DFT results

We ran DFT (r2SCAN) on rhombohedral F3 O9 Ta1 W3 (R3m) (NM calculation) and found that its cell volume per atom is 14.5 Å³ per atom.

When SmN (P63mc) is calculated with DFT (r2SCAN), the hydrostatic charge constant (d<sub>h</sub>) is 13.1 pC/N, the lowest principal piezoelectric d coefficient (E ∥ polar axis) is -23.5 pC/N, the highest piezoelectric charge constant in shear is 64.5 pC/N and the max. thickness-shear k² is 37.3 %.

When orthorhombic Ge1 Pt1 S1 (Pca2<sub>1</sub>) is calculated with r²SCAN+rVV10, the ρ is 9.79 g/cm^3, the decomposition energy (negative if stable) is -221 meV/atom and the cohesive energy is 5.11 eV per atom.

We ran DFT (r2SCAN) on the (100) surface of Pd3Zn2 (Cmmm) and found that its electron work function is 4.37 eV.

When chalcopyrite zinc silicon arsenide is calculated with r²SCANh, the net magnetic moment μ is 0.00 μB/atom.

When PbSnS2 (P21/m) (temperature: 300) is calculated with r²SCAN+rVV10, the r2SCAN BTE lattice thermal conductivity along c at room temperature is 1.02 W/m·K. In the lab, PbSnS2 (alloy, Pnma) shows a thermal conductivity of 0.4 W/(m K) (95% dense, 295 K, laser flash).

When monoclinic Ag2 Fe1 O12 P3 Zn2 (Cc) is calculated with r²SCAN+U, the E<sub>form</sub> is -1.98 eV per atom.

When hexagonal B1 Br3 Mo4 S8 (P-6) is calculated with r²SCAN+D3, the net magnetic moment μ is 0.00 μB/atom.

When tetragonal Au5 Mg4 Ta2 W1 (P4/mmm) is calculated with DFT (PBEsol), the G-modulus is 51 GPa and the tensile modulus is 134 GPa.

When cubic Ca1 O4 Y2 (Fd-3m) is calculated with DFT (r2SCAN), the ε<sub>elec</sub> from r2SCAN is 3.47.

When AlB2-type manganese diboride is calculated with DFT (r2SCAN), the incompressibility is 196 GPa. In the lab, MnB2 (P6/mmm) shows a bulk modulus of 169.9 GPa (powder, X-ray diffraction in a diamond anvil cell).

When GeSe (C2/m) is calculated with r²SCAN+rVV10, the cell volume per atom is 26.3 Å³ per atom. Measurements on GeSe (Pnma) find a volume of 22.57 Å³/atom (diffraction).

When orthorhombic Cr1 F1 K1 O4 Zn1 (Pna2<sub>1</sub>) is calculated with DFT (r2SCAN), the incompressibility is 45 GPa.

We ran DFT (r2SCAN) on Y4SbTe3 (P-3m1) and found that its ρ is 6.02 g/cm^3, its decomposition energy (negative if stable) is -3 meV/atom, its cohesive energy is 4.77 eV per atom and its density of states at the Fermi energy is 0.43 per eV per atom.

When tetragonal Ag3 Ge6 La3 O24 Sc4 (I4<sub>1</sub>22) is calculated with DFT (r2SCAN), the cell volume per atom is 13.0 Å³ per atom.

We ran Boltzmann equation in PET-MAD, on a structure that the potential relaxed and DFT didn't on tetragonal Zn<sub>2</sub>SiO<sub>4</sub> (zinc silicate) (I-42d) (temperature: 300) and found that its proportion of lattice thermal conductivity due to interband phonon tunnelling at room temperature (Boltzmann transport, machine-learned interatomic potential) is 2.37 %, its four-phonon scattering fraction for heat-carrying phonons at room temperature (BTE, MLIP) is 7.9 %, its phonon mean free path at 50% cumulative lattice thermal conductivity at room temperature (BTE, machine-learning potential) is 68.3 nm, its lattice thermal conductivity along the a axis at room temperature from the Boltzmann transport equation with a machine learning interatomic potential is 10.74 W/m·K, its lattice thermal conductivity along the b axis at room temperature from the Boltzmann transport equation with a machine-learning potential is 10.74 W/m·K and its c-axis κ<sub>lat</sub> at room temperature from Boltzmann transport with a machine-learned force field is 11.43 W/m·K.

When orthorhombic O8 Sn3 Ti1 (Pmm2) (NM calculation) is calculated with DFT (r2SCAN), the cell volume per atom is 11.7 Å³ per atom.

We ran linear response in r²SCAN on tetragonal In1 Nb4 Zr2 (P4/nmm) and found that its electron-phonon coupling parameter λ<sub>el</sub>-ph is 1.20.

When monoclinic NaCuO<sub>2</sub> (sodium cuprate(III)) (C2/m) (temperature: 300) is calculated with r²SCAN+U, the κ<sub>ph</sub> ∥ c (300 K, BTE, r2SCAN with Hubbard U) is 7.53 W/m·K.

When tetragonal Bi2 Pd1 (I4/mcm) is calculated with r²SCAN+rVV10, the G-modulus is 18 GPa and the tensile modulus is 50 GPa.

When hexagonal Pt3 Ti5 (P6<sub>3</sub>/mcm) is calculated with DFT (r2SCAN), the highest magnetic moment on any atom is 0.24 μB, the μ_0M_s is 0.00 T, the magnitude of the spin polarisation P at the Fermi energy is 0.00 % and the energetic preference for ferromagnetism over the lowest-lying alternative ordering is -4 meV per magnetic atom.

We ran DFT (r2SCAN) on MgAs2O6 (P-31m) and found that its G-modulus is 91 GPa and its tensile modulus is 228 GPa.

We ran r²SCAN+rVV10 on orthorhombic Au2 Cd1 Cs2(010) (Immm) and found that its electron work function is 2.55 eV.

When NaMgAlAs2 (P2/m) (temperature: 300) is calculated with DFT (r2SCAN), the r2SCAN BTE lattice thermal conductivity along c at room temperature is 1.25 W/m·K.

We ran DFT (r2SCAN) on the (331) surface of ZrCuZn2 (Fm-3m) and found that its electron work function is 4.30 eV.

We ran r²SCAN+D4 on Pt2ThSe4 (I41/a) and found that its G-modulus is 18 GPa and its tensile modulus is 50 GPa.

When monoclinic Cu1 F7 Ga2 (C2/c) is calculated with r²SCAN+D4, the G-modulus is 27 GPa and the tensile modulus is 64 GPa.

When RhVO4 (P21212) (no spin) is calculated with r²SCAN+U, the cell volume per atom is 9.9 Å³ per atom.

When monoclinic Si10 Ta2 W3(20-3) (C2/m) is calculated with DFT (r2SCAN), the surface energy per unit area is 2.43 J m⁻².

When monoclinic Hf1 O4 Sn1 (P2<sub>1</sub>/c) is calculated with DFT (r2SCAN), the G-modulus is 84 GPa and the tensile modulus is 219 GPa.

When Sc2Fe3Al (R-3m) is calculated with revTPSS, the cell volume per atom is 14.4 Å³ per atom.

When orthorhombic Ca1 Cl4 I2 (Imma) is calculated with HSEsol, the E<sub>form</sub> is -1.13 eV per atom.